Simulation summary

When NaSrIn3P4 (space group P-43m) is calculated with PBE+D3(BJ), the calculated band gap is 0.31 eV. When cesium strontium bromide (CsSrBr₃) (space group Cm, No. 8) (on the lattice of CsSrI3) is calculated with DFT (PBEsol) (remark: doubtful: the cells may differ in a second way, such as a distortion that only some of them made, so their differences needn't come from the stated change), the electron effective mass is 0.39 m0. When MgZrTa₂O₈ (space group Cm, No. 8) (+1% biaxial strain in the (001) plane) is calculated with DFT (PBE), the unit-cell edge length a is 16.08 Å, the lattice constant b is 3.776 Å, the cell length c is 5.223 Å, the ρ is 6.348 g/cm3, the ⟨dNN⟩ is 1.958 Å and the smallest first-neighbour distance of magnesium is 2.060 Å. We ran DFT-LDA on CsCl-type RuZr and found that its volume is 16.6 Å3/atom. Measurements on it find a volume of 17.21 Å³/atom (diffraction). We ran r2SCAN meta-GGA on V₃WO₈ (space group Cmmm, No. 65) (on the lattice of Nb3WO8) and found that its ⟨dNN⟩ is 1.957 Å and its V-site bond length averaged over the 6 nearest neighbours is 2.048 Å. We ran SevenNet-0 (machine-learned potential) on Mn₃CoCu₂Al₆ (space group P4/mmm, No. 123) (at 5 GPa) and found that its volume is 12.4 Å3/atom. We ran PET-OMat-S+D3(BJ) (machine-learned potential) on ordered In₀.₄Ga₀.₄Al₀.₂P (space group C222, No. 21) and found that its isotropic shear modulus μ (Hill approximation) is 39.20 GPa, its polycrystalline Young's modulus (Hill) is 100.2 GPa, its ω_max(Γ) of the simulation cell is 432.3 cm⁻¹, its ΔE vs. Imm2 order is 0.386 meV/atom, its Voigt-Reuss-Hill Poisson ratio ν_VRH is 0.278 and its HV (empirical estimate) is 5.920 GPa. When AlCl3 (space group C2/m) (+1.5% biaxial strain in the (001) plane) is calculated with HSE06 hybrid DFT, the calculated lowest direct band-gap energy E_dir is 6.673 eV. When Mo₃TiS₅Se₃ (space group P3m1, No. 156) is calculated with rVV10, the calculated band gap is 0.00 eV. We ran rev-vdW-DF2 on Al2B2N3P (space group Pmm2) and found that its unit-cell edge length a is 3.004 Å, its lattice constant b is 6.521 Å, its cell length c is 5.262 Å, its ρ is 2.393 g/cm3 and its ⟨dNN⟩ is 1.686 Å. When GeBiSb₃Te₇ (space group P3m1, No. 156) (+3% biaxial strain in the (0001) plane) is calculated with DFT (PBE) (remark: doubtful: the gap is so narrow that the bands may be crossed or inverted), the calculated band gap is 0.08 eV. We ran DFT-LDA on ordered Mg₀.₄Zn₀.₆S₀.₈Se₀.₂ (space group R3m, No. 160) and found that its calculated lowest direct band-gap energy E_dir is 1.508 eV. When Mg₂Co (space group P6₂22, No. 180) is calculated with MACE-MPA-0 (machine-learned potential) (remark: without LO-TO splitting), the highest optical phonon frequency at Γ is 282 cm⁻¹. We ran DFT (PBEsol) on ordered Hf₀.₅Ti₀.₅O₂ (space group Cmmm, No. 65) (on the lattice of GeTiO4) and found that its lowest q = 0 optical phonon frequency ν_opt (minus sign if imaginary) is -161.8 cm⁻¹. We ran rev-vdW-DF2 on Se₅S (space group P1, No. 1) (-1% uniaxial strain along [001]) and found that its volume is 24.8 Å3/atom. When CuInPCl (space group I2₁2₁2₁, No. 24) (+2% biaxial strain in the (001) plane) is calculated with DFT (PBEsol) (remark: doubtful), the cell length c is 10.40 Å and the strain perpendicular to the (001) plane is -3.104 %.